Task: estimate the HSE06 result for AuGaMg2Se4 (#121) (at 2 GPa).
Answer: calculated lowest direct bandgap 1.975 eV

Q: What does HSE06+D3 give for SrOBr (C2/m) (at 6 GPa)?
A: The calculated lowest direct bandgap is 4.663 eV.

Q: What does HISS give for AlF6Y (#225)?
A: The calculated lowest direct bandgap is 10.70 eV.

Q: What does DD-RSH-CAM give for Rb3CuI2 (Immm) (+1.5% biaxial strain in the (001) plane, other dimensions held)?
A: The calculated lowest direct bandgap is 3.822 eV.

Q: What does SCAN give for BaNO2Ta (#99)?
A: The calculated lowest direct bandgap is 1.984 eV.

Q: What does optB88-vdW give for ordered Cs0.5Rb0.5S (#26)?
A: The calculated lowest direct bandgap is 1.743 eV.

Q: What does SCAN0 give for Cs2Na2SeTe (P4mm)?
A: The calculated lowest direct bandgap is 3.812 eV.

Task: estimate the GW (G₀W₀@HSE06) result for ordered Sc0.5Al0.5N (#115).
Answer: calculated lowest direct bandgap 4.733 eV

Q: What does r2SCAN+D3(BJ)-ATM give for ordered Ba0.5Ca0.5Ga2O4 (#44) (at 15 GPa)?
A: The calculated lowest direct bandgap is 4.127 eV.

Task: estimate the PBEsol result for ordered Sn0.5Si0.5SSe (#5).
Answer: calculated lowest direct bandgap 1.667 eV

Q: What does B3PW91 give for ordered Cs0.5K0.5AgO2 (#5)?
A: The calculated lowest direct bandgap is 3.398 eV.

Experimentally, ScCuO2 (3-layer polytype, R-3m) has an optical gap of 3.88 eV (powder, UV-vis absorption spectra).
Task: estimate the evGW0@r2SCAN result for ScCuO2 (P-421m).
Answer: calculated lowest direct bandgap 1.951 eV

Q: What does PBEsol give for Mg2SeTe (R3m)?
A: The calculated lowest direct bandgap is 1.655 eV.

Q: What does HSE06 give for ordered MgS0.8Se0.2 (#12)?
A: The calculated lowest direct bandgap is 3.509 eV.

Task: estimate the r2SCAN result for ordered Ga0.5Al0.5N (#31) (-1.5% biaxial strain in the (001) plane).
Answer: calculated lowest direct bandgap 3.504 eV

Q: What does r2SCAN0 give for AlN3Sc2 (#164)?
A: The calculated lowest direct bandgap is 4.065 eV.